## SrSnTi2O6 (Amm2)
r2SCAN results
remark: doubtful
orientationally averaged effective hole mass (harmonic average): 1.572 mₑ

## Mg2Cu2S3Se (P3m1)
PBEsol results
mass per unit volume: 3.563 g/cm3
average distance from each atom to its closest neighbor: 2.313 Å
a: 3.845 Å
c-axis lattice parameter: 12.77 Å
mean bond length between the Cu site and its 4 nearest neighbours: 2.313 Å

## Fe4PtNi3 (C2/m), +1% biaxial strain in the (001) plane
SevenNet-0 (machine-learned potential) results
average volume per atom: 12 Å³ per atom

## VTiSi2 (Cmmm), uniaxially strained by +1.5% along [001]
MS2 results
computed energy band gap: 0.0 eV

## InGaSSe, sheet
HSE06@PBE results
computed energy band gap: 2.2 eV

## SrNdZnTaO6 (F-43m)
LAK results
remark: not the ground state
net spin moment: 0.3 μB per atom

## rock-salt SnTe (Fm-3m)
PBEsol results
mass per unit volume: 6.575 g/cm3
average distance from each atom to its closest neighbor: 3.145 Å
a: 6.290 Å
mean bond length between the Te site and its 6 nearest neighbours: 3.145 Å
lab value: density = 6.48 g/cm³, a = 6.313 Å (fcc, 298 K)

## In3Al3P4As2 (Cm)
PET-OMAD-S (machine-learned potential) results
ΔEf: -0.3 eV per atom

## Co2TiWO8 (Amm2)
r²SCAN+rVV10 results
remark: not the ground state
net spin moment: 0.7 μB per atom

## LaLuTa2O8 (C2), -1% equibiaxial strain in (001)
HSE06@PBE results
computed smallest direct gap: 5.980 eV

## cubic BaFeO3 (Pm-3m)
HSEsol results
net spin moment: 0.8 μB per atom
lab value: saturation moment per atom = 0.7 μB (cubic perovskite, powder, in a saturating field, magnetisation)

## WN (P63/mmc)
PET-OMat-S (machine-learned potential) results
bulk modulus: 382 GPa
lab value: WN (P-6m2): bulk modulus = 342 GPa (powder, hydrostatic volume compression)

## IrPtSi2 (P21/m), +1.5% biaxial (001) strain at constant perpendicular cell length
PBE results
average distance from each atom to its closest neighbor: 2.434 Å
shortest Ir nearest-neighbour distance: 2.419 Å
longest Ir–neighbour distance in the first coordination sphere: 3.052 Å

## 14H-SiC, +1.6% strain along [11-20], no Poisson relaxation
PET-MAD-S 1.6 (machine-learned potential) results
strain-induced change in total energy: 3.620 meV per atom
stress along the uniaxial loading direction (positive for tension): 6.970 GPa

## Ba2AgInO4 (P4/mmm)
PBE results
remark: doubtful
lowest optical phonon frequency at Γ (imaginary shown as negative): 43.93 cm⁻¹

## HfNbCN (P4/mmm)
PBEsol results
lowest optical phonon frequency at Γ (imaginary shown as negative): 174.6 cm⁻¹

## In2GaAl2P5 (R3m)
PBEsol results
average volume per atom: 22 Å³ per atom

## NaLiClBr (R3m), uniaxially strained by -2.25% along [0001]
PBE results
remark: without LO-TO splitting
highest phonon wavenumber at q = 0 (without LO–TO splitting): 288 cm⁻¹

## ordered Hf0.5Ti0.5N (Pmmn)
PBE results
ΔEf: -1.7 eV per atom

## Ni2CuIn3 (Cmmm)
PBEsol results
average volume per atom: 17 Å³ per atom

## In2ScLaO6 (P-6m2)
PBE results
bulk modulus: 120 GPa

## LiMg2Ag (Fm-3m), uniaxially strained by +1.5% along [111]
r²SCAN+D4 results
mean density of states in a window of roughly ±0.2 eV centred on EF: 0.321 states/eV per atom
⟨vF⟩: 10.92 10⁵ m/s
strain-induced change in total energy: 0.983 meV per atom
stress along the uniaxial loading direction (positive for tension): 1.434 GPa

## NdB6 (Pm-3m)
r2SCAN results
DOS at the Fermi level: 0.601 states/eV per atom
spin polarization near EF: 87.45 %
largest atomic spin magnetic moment: 3.263 μ_B
lab value: ordered moment = 1.74 μB (for Nd, roughly)

## MnPtGe (P63/mmc)
r2SCAN results
mean density of states in a window of roughly ±0.2 eV centred on EF: 0.437 states/eV per atom
spin polarization near EF: -16.17 %
largest atomic spin magnetic moment: 4.003 μ_B